Simulation summary

Q: What does DFT-r2SCAN give for Cu4SiSr (space group P-6m2)?
A: The magnetic moment is 0.0 Bohr magnetons per atom.

Task: estimate the DFT-r2SCAN result for GdFe2SiC (space group Cmcm).
Answer: ΔHf -0.4 eV/atom

Q: What does DFT-r2SCAN give for AgCd3Sc4 (space group P4/mmm)?
A: The crystal density is 6.08 g cm⁻³, the energy relative to the most stable decomposition products is 2 meV per atom, the E_coh per atom is 3.08 eV/atom and the electronic density of states at the Fermi level N(EF) is 0.79 per eV per atom.

Q: What does the study of a defect (r2SCAN+rVV10, against HSE06's band edges) give for interstitial Al in Cd2Sn2Sb3As (space group C2)?
A: The E_f(defect) at EF = (EV + EC)/2 for the most favorable chemical potentials is 2.48 eV and the energy to form the interstitial from its elemental reservoir at a mid-gap Fermi level is 1.57 eV.

Task: estimate the r2SCAN, against HSE06's band edges result for Pt on Mg's site in Mg3CdS4 (space group P-43m).
Answer: donor ionization energy 2.35 eV, defect acceptor level above the valence band edge 2.43 eV and depth ΔE of the deepest defect level from the closer of Ec and Ev 1.42 eV

Task: estimate the DFT-r2SCAN result for La4Ni3Rh (space group Pmm2).
Answer: ΔHf -0.4 eV/atom

Q: What does r2SCAN+rVV10 give for spinel CoCr2O4?
A: The ΔHf is -2.2 eV/atom.
Experiment gives CoCr2O4 (Fd-3m) a formation enthalpy of -1437.5 kJ/mol, or -2.1284 eV/atom (298.15 K).

Task: estimate the r2SCAN+rVV10 result for Pb3SnTe4 (space group R-3m).
Answer: ΔHf -0.4 eV/atom

Task: estimate the DFT-r2SCAN result for AgGaTe2 (space group I-42d).
Answer: calculated min. direct gap 0.74 eV
Experiment gives it a band gap of 1.36 eV.

Q: What does DFT-HSE06 give for melilite-type BeCa2O7Si2?
A: The calculated bandgap is 6.9 eV.

Task: estimate the DFT-r2SCAN result for a (100)-oriented surface of Ag2GaSr (space group Pnma).
Answer: workfunction 2.4 eV

Q: What does DFT-r2SCAN give for Ba2O5Ta (space group Pnma)?
A: The crystal density is 6.94 g cm⁻³, the energy relative to the most stable decomposition products is 86 meV per atom and the E_coh per atom is 6.25 eV/atom.

Q: What does revTPSS give for HoIr (space group Pm-3m) (remark: 4f levels left out)?
A: The calculated bandgap is 0.0 eV.

Q: What does DFT-PBEsol give for a (111)-oriented surface of inverse Heusler CoFe2Si (space group F-43m)?
A: The γ_surf is 2.9 J m-2.

Task: estimate the G0W0 with spin-orbit coupling result for KSTl (space group P21/m).
Answer: calculated bandgap 2.6 eV

Q: What does DFT-r2SCAN give for Al3GeW2 (space group P1)?
A: The crystal density is 9.61 g cm⁻³, the energy relative to the most stable decomposition products is 48 meV per atom, the E_coh per atom is 5.19 eV/atom and the electronic density of states at the Fermi level N(EF) is 0.23 per eV per atom.